DFT results

r2SCAN+rVV10 run on monoclinic I2O5 (space group P21/c, #14) finished: energy above hull (E_hull) = 0.0 meV per atom, E_coh = 2.74 eV atom⁻¹, density = 5.29 g/cm3, formation energy with SOC = -0.270 eV atom⁻¹ [observed: density = 4.98 g/cm³ (298 K), formation enthalpy = -158.1 kJ/mol]